DFT results

Q: What does PBEsol give for S2Se2Te3Zn7 (space group P1, #1)?
A: The unit-cell parameter a is 4.061 Å, the lattice parameter b is 7.027 Å and the length of lattice vector c is 12.11 Å.

Task: estimate the rev-vdW-DF2 result for beta-Cl2Mg.
Answer: average volume per atom 22.1 Å3/atom
In experiments on Cl2Mg (P-3m1), the volume is 22.68 Å³/atom (diffraction).

Q: What does PBEsol give for the (100) surface plane of ordered SrZr0.5Ti0.5O3 (space group I4/m, #87) (11.2 Å film)?
A: The surface energy is 1.10 J m⁻².

Q: What does PET-OMat-S (machine-learned potential) give for the Ge_Si defect (site 2 of 4) in Pt3Si4Ti (space group Pm, #6) (1 in 16)?
A: The substitution energy is 0.31 eV.

Q: What does r2SCAN give for the (10-10) surface of wurtzite AlAs (space group P63mc) (7.0 Å film)?
A: The nearest-neighbor distance averaged over all atoms is 2.396 Å, the film thickness (nucleus to nucleus) is 5.096 Å and the shortest interatomic distance is 2.355 Å.

Q: What does LDA give for InGaSeTe (space group Cm)?
A: The average volume per atom is 25.4 Å3/atom.

Q: What does HSEsol give for Sn2Sb2Se5 (space group Cm)?
A: The theoretical E_g is 0.00 eV.

Task: estimate the PBEsol result for the (100) surface plane of CrB-type CaSi (6.7 Å film).
Answer: surface energy 1.14 J m⁻²